## B₆N₅P (space group #189)
rev-vdW-DF2 results
volume: 10.1 Å³ per atom

## tetragonal SrC₂ (space group #139)
PET-MAD-S 1.6 (machine-learned potential) results
volume: 19.1 Å³ per atom
measured: volume = 19.09 Å³/atom (diffraction)

## Ca₂ZrSnO₆ (space group #25)
rigid-ion Morse (force field) results
volume: 13.6 Å³ per atom

## trigonal Te
PBE+D3(BJ) results
volume: 32.1 Å³ per atom
measured: volume = 34.00 Å³/atom (diffraction)

## AlBN₂ (space group #59)
rev-vdW-DF2 results
volume: 9.5 Å³ per atom

## Sc₆InN₇ (space group #166), under 6 GPa
optB88-vdW results
volume: 11.4 Å³ per atom

## AlGe₂TaO₆ (space group #225), under 2.5 GPa
PBEsol results
volume: 11.1 Å³ per atom

## rock-salt LaAs (space group #225), -0.5% biaxial strain parallel to (110)
PBE+D4 results
volume: 28.8 Å³ per atom
measured: unstrained LaAs (Fm-3m): volume = 28.72 Å³/atom (diffraction)

## CsCl-type TiRu
CHGNet 0.3.0 (machine-learned potential) results
volume: 14.7 Å³ per atom
measured: volume = 14.47 Å³/atom (diffraction)

## Ba3Ru2O7 (space group I4/mmm), -1% uniaxial strain along [001]
MACE-MPA-0 (machine-learned potential) results
volume: 14.9 Å³ per atom

## α-WSi₂, -0.75% strain applied along the [100] axis
PET-OMAD-S (machine-learned potential) results
volume: 13.3 Å³ per atom
measured: unstrained WSi2 (I4/mmm): volume = 13.48 Å³/atom (diffraction)

## Ga₃AlN₄ (space group #156), -0.8% strain applied along the [0001] axis
PBEsol results
volume: 11.1 Å³ per atom

## FeNiSbI (space group #156)
PET-OMat-S (machine-learned potential) results
remark: doubtful: it relaxed to a cell whose proportions differ from the given one's by over 8%
volume: 20.3 Å³ per atom

## Pt₂SSe₃ (space group #8), -1.6% biaxial strain parallel to (100)
PBE+D3(BJ) results
volume: 19.0 Å³ per atom

## HfTiO₄ (space group #115), under 6 GPa
r2SCAN results
volume: 10.1 Å³ per atom

## TiSnS₄ (space group #65)
PBEsol results
volume: 21.0 Å³ per atom

## Ag₂Li₃Cl₄Br (space group #160)
PBEsol results
volume: 23.3 Å³ per atom

## Ba2Tb2Cr4O11 (space group Cmmm)
PBE+U results
volume: 12.7 Å³ per atom

## Ca₃Zn₂O₅ (space group #166)
rigid-ion Morse (force field) results
volume: 11.7 Å³ per atom

## alpha-quartz SiO₂ (space group #154), +1% biaxial strain parallel to (0001)
PET-OMAD-S+D3(BJ) (machine-learned potential) results
volume: 12.6 Å³ per atom
measured: unstrained SiO2 (P3221): volume = 12.55 Å³/atom (diffraction)

## anatase-type ZrO2 (space group I41/amd)
MACE-MPA-0 (machine-learned potential) results
volume: 15.0 Å³ per atom
measured: ZrO2 (P21/c): volume = 11.72 Å³/atom (diffraction)

## AgInAsCl (space group #156), -2% biaxial strain parallel to (0001)
LDA results
volume: 25.9 Å³ per atom

## MgZnO₂ (space group #156), P3m1 ordering, 33% unlike pairs
rigid-ion Morse (force field) results
volume: 11.8 Å³ per atom

## La₂I₃Br₃ (space group #174)
PBEsol results
volume: 33.7 Å³ per atom

## Mg₃Zn₅O₈ (space group #156)
MACE-MPA-0+D3(BJ) (machine-learned potential) results
volume: 12.0 Å³ per atom

## Ge2SeTe (space group R-3m)
PET-MAD-S 1.6 (machine-learned potential) results
volume: 24.5 Å³ per atom

## GeSi₇ (space group #215), -1.2% biaxial strain parallel to (001)
GFN1-xTB (tight binding) results
volume: 22.0 Å³ per atom

## Sc3In2N5 (space group R-3m), +0.8% biaxial strain in the (0001) plane
CHGNet 0.3.0 (machine-learned potential) results
volume: 12.2 Å³ per atom

## TaSiC₂ (space group #160)
PET-OMat-S (machine-learned potential) results
volume: 12.4 Å³ per atom

## Pb2TiTaO6 (space group P4/mmm)
r2SCAN results
volume: 12.9 Å³ per atom

## Sr₂RuNbO₆ (space group #87), -0.5% biaxial strain parallel to (001)
PBEsol results
volume: 12.3 Å³ per atom

## zinc-blende AlP (space group F-43m), -3% uniaxial strain along [110]
GFN1-xTB (tight binding) results
volume: 21.2 Å³ per atom